First-principles data

With r²SCAN, we obtain for IrSn in P6/mmm an Ir 5d partial density of states at the Fermi level per eV per Ir atom of 0.24, a Sn 5s partial density of states at the Fermi level per eV per Sn atom of 0.027 and a Sn 5p partial density of states at the Fermi level per eV per Sn atom of 0.22.

Calculations on Hf3Au5 in P4/mmm with r²SCAN yield a small-sphere absorption in water over the 400–700 nm range of 14 μm²/μm³ and a small-sphere absorption in water over the 700–1350 nm range of 5.1 μm²/μm³.

Calculations on BiGaAl2O6 in C2/c with HSE06 yield a calculated energy band gap of 4.1 eV.

Calculations on Rh2Pt in Immm with r²SCAN yield an average Bader volume of Rh of 13.6 Å3 and an average Bader volume of Pt of 15.6 Å3.

With r²SCAN, we obtain for MnFe2PtN in P4/mmm a wavelength of the dip in reflectivity of 440 nm and a minimum reflectance of the dip of 44 %.

With r²SCAN, we obtain for SrMg2InSn in I4mm a Fermi-level density of states g(E_F) in the presence of SOC of 0.23 per eV per atom.

Calculations on La4Ir3 in C2/m with r²SCAN yield an average net Bader charge per La atom of 1.29 e and an average net Bader charge per Ir atom of -1.72 e.

With r²SCAN, we obtain for Mn3Pd12Ag in P4/mmm a bulk modulus of 161 GPa.

Calculations on Sc4Pd2InGa in R-3m with r²SCAN yield a ħω_p of 4.72 eV, an rms band velocity at the Fermi level of 5.10 ×10⁵ m/s, an electrical resistivity times electron MFP of 11.8 ×10⁻¹⁶ Ω m², a minimum plasma frequency of 4.67 eV, a Drude plasma energy (maximum over directions) of 4.75 eV and a ρ × λ (best axis) of 11.7 ×10⁻¹⁶ Ω m².

With r²SCAN, we obtain for Fe2GeP in P21/c (remark: metallic, and in good metals electrons carry most of the heat) a B/G of 1.47, a longitudinal speed of sound of 6.21 km/s, a speed of sound (transverse waves) of 3.71 km/s, an average elastic wave velocity v_m of 4.10 km/s, a characteristic Debye temperature Θ of 527 K and an amorphous limit of the lattice thermal conductivity of 1.4 W/(m K).

With r²SCAN+rVV10, we obtain for BiTeCl in P3m1 a calculated SOC-corrected minimum direct gap of 0.66 eV. When BiTeCl (P63mc) is measured, the band gap is 0.77 eV (an absorption edge that doping may raise slightly, at 5 K, by infrared transmission, on thin flakes).

With r²SCAN, we obtain for Ce4PuS10 in I4/m a 3p orbital population per S atom (occupied states) of 4.4 and an occupied S 3p band center relative to the valence band maximum of -2.00 eV.

With r²SCAN+rVV10, we obtain for CsCrP2Se6S in C2 a density-of-states mass of conduction electrons of 2.5 m0, an effective density of states in the conduction band at 300 K of 1e+20 cm⁻³, a ΔE to next CB (same spin) of 0.03 eV, an effective mass of holes of 3.2 m0, a m_h* (DOS) of 3.8 m0 and a N_v at 300 K of 1.8e+20 cm⁻³.

With r²SCAN+rVV10, we obtain for Na3Ba2US6 in C2/m a V_zz at the Ba nucleus of 6.97 ×10²¹ V/m², an EFG asymmetry parameter η at the Ba site of 0.44, an abs(C_Q) for Ba of 39.8 MHz and a highest Ba NQR frequency of 20.5 MHz.

Calculations on Sb3O6TeCl in Cm with r²SCAN+rVV10 yield a hole mass along an axis tilted 19° from [101] of 0.87 m0, a hole mass along the b-axis of 0.95 m0 and a hole mass along an axis tilted 13° from [10−1] of 6.2 m0.

With r²SCAN, we obtain for YAg5Se4 in Immm an energy separation between the two highest valence bands of 0.29 eV.

Calculations on MgTa3S6 in P6322 with r²SCAN yield a bulk modulus of 80 GPa.

With r²SCAN, we obtain for Pd2AgBi2 in Immm a formation energy of -0.1 eV atom⁻¹.

Calculations on BaSrPb2Br8 in Pmmm with r²SCAN+rVV10 yield an occupied Br 4p band center relative to the valence band maximum of -1.32 eV.

Calculations on RbPmMgBr6 in P-31c with r²SCAN+rVV10 yield a V_zz at the Rb nucleus of -0.86 ×10²¹ V/m², an EFG asymmetry parameter η at the Rb site of 0.00, an abs(C_Q) for Rb of 2.76 MHz, a highest Rb NQR frequency of 1.38 MHz, a V_zz at the Mg nucleus of -0.173 ×10²¹ V/m² and an EFG asymmetry parameter η at the Mg site of 0.00.

With r²SCAN+rVV10, we obtain for CH2ClI in Pna21 a volume of 19 Å3/atom. When it is measured, the volume is 20.71 Å³/atom (180 K, diffraction).

With r²SCAN+rVV10, we obtain for SrMg2BiSb in P3m1 a B/G of 1.45, a longitudinal speed of sound of 3.93 km/s, a speed of sound (transverse waves) of 2.35 km/s, an average elastic wave velocity v_m of 2.60 km/s, a characteristic Debye temperature Θ of 247 K and an amorphous limit of the lattice thermal conductivity of 0.49 W/(m K).

Calculations on Rb2KOsO4 in I4/mmm with HSE06 yield a calculated direct gap E_g^dir of 1.77 eV.

With r²SCAN+rVV10 shifted to the HSE06 gap, we obtain for IrBr3 in C2/m a refractive index n for 589 nm light polarised almost normal to the a–b plane of 2.37, a refractive index at 589 nm for light polarized at 3° to a of 2.59 and a refractive index n_b at 589 nm of 2.60.

With r²SCAN, we obtain for KRh2SbP in I4mm a 3p orbital population per K atom (occupied states) of 6.0, an occupied K 3p band center relative to the Fermi level of -15.39 eV, a 4d orbital population per Rh atom (occupied states) of 8.3, an occupied Rh 4d band center relative to the Fermi level of -3.54 eV, a 5s orbital population per Sb atom (occupied states) of 1.7 and an occupied Sb 5s band center relative to the Fermi level of -10.13 eV.

With r²SCAN, we obtain for CeCoGe in P4/nmm a distance between the nearest cobalt and germanium atoms of 2.45 Å and a distance between the nearest cerium and cobalt atoms of 2.92 Å.

With r²SCAN, we obtain for ThTl3 in Pm-3m a 6d orbital population per Th atom (occupied states) of 2.9, an occupied Th 6d band center relative to the Fermi level of -2.31 eV, a 5f orbital population per Th atom (occupied states) of 0.4, an occupied Th 5f band center relative to the Fermi level of -1.20 eV, a 6s orbital population per Tl atom (occupied states) of 1.3 and an occupied Tl 6s band center relative to the Fermi level of -6.37 eV.

With r²SCAN, we obtain for CoRuIr in Imm2 a volume of 13 Å3/atom.

With r²SCAN+rVV10, we obtain for C10H11Br2CuNO5S in P-1 a calculated direct gap E_g^dir of 1.38 eV.

With r²SCAN, we obtain for Mg2Hf3Zr2 in Cmmm a real part of the dielectric constant at a wavelength of 633 nm of -8.9 and an imaginary permittivity ε″ at 633 nm of 22.

With r²SCAN, we obtain for RhPtGa4 in I41/amd a V_zz at the Ga nucleus of -1.83 ×10²¹ V/m², an EFG asymmetry parameter η at the Ga site of 0.88, an abs(C_Q) for Ga of 7.56 MHz and a highest Ga NQR frequency of 4.24 MHz.

Calculations on Y2Fe17N3 in P63/mmc with r²SCAN yield a formation energy of -0.3 eV atom⁻¹.